Calculated properties

r2SCAN+DMFT at 600 K with a fixed double counting predicts that TiMn₆Al₅ in #71 has a magnetic ions' share of the states at the poorer edge of the gap by DMFT, taken as 0 if there is no gap or a wide band sets it of 0.00 % and a mean lasting moment of the Mn atoms by DMFT of 1.98 μB.
a fit to the RPA's screening (on r2SCAN's bands) predicts that Al2SiS in I-42d has an inverse range of the screening of 1.18 Å⁻¹.
r²SCAN gives CsVOF₃ in #55 a net magnetic moment of 0.0 μB per atom.
r2SCAN+rVV10 gives CoNb₃S₆ in #182 a largest atomic moment of 2.05 μB, a magnetisation of 0.00 T, a size of the spin polarisation at Fermi level of 0.00 % and a lead of parallel spins over the best other order of -15 meV per magnetic atom. As measured, it has an ordered moment of 1.64 μB (for Co, 10 K, powder neutron diffraction).
r2SCAN+rVV10 gives zincblende Ge₀.₅Si₀.₅ in #216 a net magnetic moment of 0.0 μB per atom.
HSE predicts that Pd2S3 in Pmmn has a theoretical band gap of 0.8 eV.
r²SCAN gives Sc₆Au₅Cd (1 1 2) in #65 a surface energy of 1.3 J/m².
r²SCAN predicts that FePd₄Pt₅ (1 3 1) in #65 has a surface energy of 1.8 J/m².
r²SCAN predicts that BaNiGe2 in Cmcm has a density of 6.51 g/cm³, an energy above competing phases of 98 meV/atom, a cohesive energy of 4.08 eV/atom and a states at Fermi level of 0.64 per eV per atom.
r²SCAN predicts that TiCo₅ in #65 has a shear modulus of 81 GPa and a Young's modulus of 214 GPa.
r2SCAN+rVV10 predicts that orthorhombic MgGeN2 in Pna21 has a net magnetic moment of 0.0 μB per atom.
HSE gives LiBeN in P21/c a theoretical band gap of 3.9 eV.
r²SCAN gives ZnAlBS4 in I-4 a theoretical band gap of 3.5 eV.
r²SCAN predicts that the (111) surface of Ca2ZrO4 in Pbam has a surface energy of 1.2 J/m².
r²SCAN predicts that MgTi₄Co₅ (1 1 0) in #123 has a surface energy of 2.2 J/m².
r2SCAN+rVV10 gives Li₃TeSe₃Cl in #160 a volume of 25 Å³ per atom.